DFT results

PET-OMAD-S (machine-learned potential) gives lanarkite (Pb2SO5) (under biaxial strain of -1% in the (001) plane) a V/N of 15.4 A^3/atom. In experiments on unstrained Pb2SO5 (C2/m), the volume is 15.61 Å³/atom (diffraction).
PBEsol+D3(BJ) predicts that Li2AgSn [F-43m] has a near-Fermi-level density of states (DOS, window half-width ≈ 0.2 eV) of 0.245 states/eV per atom and an average Fermi velocity of 10.61 10⁵ m/s.
r2SCAN+rVV10 gives CuPdNiSn [F-43m] (lattice fixed to that of CuPdNiGa) a computed E_gap of 0.00 eV.
PBEsol gives CuZnCr4O8 [I-4m2] (+1.2% biaxial strain in the (100) plane) (remark: doubtful) a strain component in the direction normal to (100) of -1.117 %.
Stillinger-Weber (force field) gives ordered Cd0.5Hg0.5Te [P3m1] (-2% strain applied along the [11-20] axis) a strain energy of 2.039 meV atom⁻¹ and a stress along the uniaxial loading direction (positive for tension) of -0.983 GPa.
r2SCAN predicts that SnBi [I-4m2] (+3.6% (100) biaxial strain, out-of-plane dimension fixed) has a near-Fermi-level density of states (DOS, window half-width ≈ 0.2 eV) of 0.566 states/eV per atom, an average Fermi velocity of 10.51 10⁵ m/s, a strain energy of 26.15 meV atom⁻¹ and a mean in-plane stress σ∥ (positive = tensile) of 3.380 GPa.
PBEsol predicts that Hf4CAs4 [I4/mmm] (on the lattice of Hf4CP4) has a computed E_gap of 0.00 eV.
LAK predicts that CrTiCN [Cm] has a V/N of 9.7 A^3/atom.
PBEsol gives Na2GaAlO4 [C2/m] (remark: doubtful) a direction-averaged hole mass mh (harmonic mean) of 1.471 m_e.
PBEsol predicts that LiAuSb [P4/nmm] (under biaxial strain of -3% in the (100) plane) has a near-Fermi-level density of states (DOS, window half-width ≈ 0.2 eV) of 0.464 states/eV per atom, a strain energy of 10.70 meV atom⁻¹ and a mean in-plane stress σ∥ (positive = tensile) of -2.667 GPa.
PBE predicts that ordered Ga0.2Al0.8As [R3m] (under biaxial strain of +2.4% in the (0001) plane) has a strain component in the direction normal to (0001) of -1.086 %.
LDA gives rutile TiO2 (under biaxial strain of -0.5% in the (001) plane) a strain energy of 0.613 meV atom⁻¹ and a mean in-plane stress σ∥ (positive = tensile) of -1.971 GPa.
PBEsol predicts that ordered SnSe0.5Te0.5 [R-3m] (at a pressure of 3 GPa) (remark: without LO-TO splitting) has an ω_max(Γ) of 136 cm⁻¹.
AM05 gives NaCl-type BaSe (at a pressure of 1 GPa) a V/N of 35.0 A^3/atom. Experiment gives BaSe (Fm-3m) at ambient pressure a volume of 35.94 Å³/atom (diffraction).
PBEsol predicts that rock-salt SrO (-2% strain applied along the [001] axis) has an ε(0) of 19.4. When unstrained SrO (Fm-3m) is measured, the static permittivity is 13.
r2SCAN+D3(BJ) gives ordered In0.25Ga0.75Se [Cm] a direction-averaged hole mass mh (harmonic mean) of 0.283 m_e.